DFT results

Q: What does TPSS give for niobium vanadium oxide (NbVO$_5$) [P4/nmm, tetragonal] (remark: doubtful)?
A: The hole effective mass (harmonic mean over directions) is 2.060 m0.

Q: What does SCAN+rVV10 give for C$_{22}$H$_{32}$Se$_4$ [P-1, triclinic]?
A: The hole effective mass (harmonic mean over directions) is 1.571 m0.

Task: estimate the MVS result for orthorhombic CdP$_2$ (biaxial ε$_∥$ = +1%, (100) plane).
Answer: hole effective mass (harmonic mean over directions) 0.605 m0

Q: What does PBEsol give for ordered Mg$_{0.25}$Hg$_{0.5}$Zn$_{0.25}$Te [P-4m2, tetragonal] (uniaxial [001] strain of +0.5%)?
A: The hole effective mass (harmonic mean over directions) is 0.085 m0, the E$_{strained}$ − E$_{unstrained}$ is 0.065 meV per atom and the applied uniaxial stress (σ > 0 for tension) is 0.130 GPa.

Task: estimate the PBEsol result for Ba2Bi2O7 [C2/m] (-2.4% biaxial strain in the (010) plane) (remark: doubtful).
Answer: hole effective mass (harmonic mean over directions) 1.908 m0

Q: What does rev-vdW-DF2 give for Al2TeS4 [C2/m] (+4.5% shear strain between [010] and [100])?
A: The hole effective mass (harmonic mean over directions) is 0.841 m0, the E$_{strained}$ − E$_{unstrained}$ is 1.171 meV per atom and the shear stress component is 0.356 GPa.

Task: estimate the r²SCAN+D3(BJ) result for N [P-1, triclinic] (remark: doubtful).
Answer: hole effective mass (harmonic mean over directions) 5.231 m0

As measured, unstrained Si (phase not stated) has a hole mass of 0.16 m_e (smallest effective mass).
Q: What does PBEsol give for open-framework Si (Si24) [Cmcm, orthorhombic] (ε = +1.6% along [001], all other strain components zero)?
A: The hole effective mass (harmonic mean over directions) is 0.292 m0, the E$_{strained}$ − E$_{unstrained}$ is 2.342 meV per atom and the applied uniaxial stress (σ > 0 for tension) is 2.170 GPa.

Q: What does r2SCAN give for LiLa$_2$AuO$_2$Te$_2$ [P-4m2, tetragonal]?
A: The hole effective mass (harmonic mean over directions) is 0.432 m0.

Task: estimate the r2SCAN result for sodium barium tantalum oxide (NaBa$_4$Ta$_3$O$_{12}$) [Im-3m, cubic] (strained +1.5% in shear between [110] and [001]) (remark: doubtful).
Answer: hole effective mass (harmonic mean over directions) 1.121 m0

Task: estimate the r²SCAN+D3(BJ) result for Ga5Al3Te3Se5 [P3m1] (at 0.5 GPa).
Answer: hole effective mass (harmonic mean over directions) 0.306 m0

Task: estimate the r2SCAN result for ordered Na$_2$AgI$_{2.5}$Cl$_{0.5}$ [C2/m, monoclinic].
Answer: hole effective mass (harmonic mean over directions) 0.720 m0

Task: estimate the LDA result for Sc$_2$Si$_4$O$_{11}$ [P-1, triclinic] (pressure: 3 GPa) (remark: doubtful).
Answer: hole effective mass (harmonic mean over directions) 3.323 m0

Task: estimate the PBEsol result for Pb$_2$LiCuS$_2$F$_2$ [P-4m2, tetragonal] (biaxial ε$_∥$ = -3.6%, (001) plane).
Answer: hole effective mass (harmonic mean over directions) 0.861 m0, E$_{strained}$ − E$_{unstrained}$ 15.24 meV per atom and half-trace of the in-plane stress tensor (compression negative) -4.020 GPa

Q: What does PBEsol give for Cu$_2$ZnSiS$_4$ [Pc, monoclinic] ((001) plane strained biaxially by -4.5%, remaining dimensions unchanged)?
A: The hole effective mass (harmonic mean over directions) is 0.729 m0, the E$_{strained}$ − E$_{unstrained}$ is 53.91 meV per atom and the half-trace of the in-plane stress tensor (compression negative) is -11.79 GPa.

Q: What does PBEsol give for Ga$_3$BP$_4$ [Amm2, orthorhombic]?
A: The hole effective mass (harmonic mean over directions) is 0.229 m0.

Q: What does PBEsol give for KSbSeTe [R3m, rhombohedral] (remark: doubtful)?
A: The hole effective mass (harmonic mean over directions) is 1.089 m0.

Q: What does r²SCAN+D3(BJ) give for BaBi2Nb2O9 [I4/mmm]?
A: The hole effective mass (harmonic mean over directions) is 1.530 m0 and the optical transition energy (median) is 6.445 eV.

Q: What does r2SCAN give for SrTaNO$_2$ [Pmc2$_1$, orthorhombic] (uniaxial [010] strain of +1%) (remark: doubtful)?
A: The hole effective mass (harmonic mean over directions) is 0.692 m0.

Q: What does r2SCAN give for hafnium titanium iron antimonide (HfTiFe$_3$Sb$_2$) [P1, triclinic]?
A: The hole effective mass (harmonic mean over directions) is 0.595 m0 and the ΔE relative to the R3m configuration is 20.98 meV per atom.

Task: estimate the PBEsol result for ordered Na$_{0.5}$Li$_{0.5}$VS$_2$ [P-3m1, trigonal].
Answer: hole effective mass (harmonic mean over directions) 1.064 m0, isotropic shear modulus μ (Hill approximation) 58.53 GPa, E$_{Hill}$ 142.9 GPa, C11 181.1 GPa and C12 49.91 GPa

Task: estimate the N12 result for C$_4$H$_8$N$_3$O$_4$As [P1, triclinic] (pressure: 1 GPa) (remark: doubtful).
Answer: hole effective mass (harmonic mean over directions) 4.874 m0

Task: estimate the rVV10 result for C14H14Cl2CdN2O [P-1] (remark: doubtful).
Answer: hole effective mass (harmonic mean over directions) 2.368 m0

Task: estimate the vdW-DF-cx result for CaSnAs2O8 [C2/m].
Answer: hole effective mass (harmonic mean over directions) 2.048 m0

Experimentally, WS2 (single-layer 2H, P63/mmc) has a hole mass of 0.45 m_e (monolayer, doped, 85 K, ARPES).
Task: estimate the rev-vdW-DF2 result for tungsten sulfide (WS$_2$) [P-6m2, hexagonal] (biaxial ε$_∥$ = +0.75%, (0001) plane).
Answer: hole effective mass (harmonic mean over directions) 0.720 m0, E$_{strained}$ − E$_{unstrained}$ 1.677 meV per atom and half-trace of the in-plane stress tensor (compression negative) 2.073 GPa

Task: estimate the r2SCAN result for Cd$_3$Zn$_3$SeTe$_5$ [P3m1, trigonal].
Answer: hole effective mass (harmonic mean over directions) 0.287 m0

Q: What does r2SCAN give for hafnium tin oxide (HfSnO$_4$) [P-4m2, tetragonal]?
A: The hole effective mass (harmonic mean over directions) is 1.700 m0.

Task: estimate the PBEsol result for C$_{12}$Cl$_8$N$_4$O$_2$ [C2/m, monoclinic].
Answer: hole effective mass (harmonic mean over directions) 2.291 m0

Q: What does rVV10 give for zinc titanium nitride (ZnTiN$_2$) [P3m1, trigonal]?
A: The hole effective mass (harmonic mean over directions) is 0.420 m0.

Q: What does mBEEF give for barium aluminum niobium oxide (Ba$_2$AlNbO$_6$) [Fm-3m, cubic] ((111) plane strained biaxially by +2%, remaining dimensions unchanged) (remark: doubtful: the result may have an error that comes from the set-up or the analysis)?
A: The hole effective mass (harmonic mean over directions) is 1.386 m0.

Q: What does N12-SX give for C$_2$ClNO [P-1, triclinic] (remark: doubtful)?
A: The hole effective mass (harmonic mean over directions) is 5.442 m0.

Measurements on ZnS (phase not stated) find a hole mass of 0.57 m_e (weighted average).
Task: estimate the PBEsol result for zinc sulfide (ZnS) [P6$_3$/mmc, hexagonal].
Answer: hole effective mass (harmonic mean over directions) 0.467 m0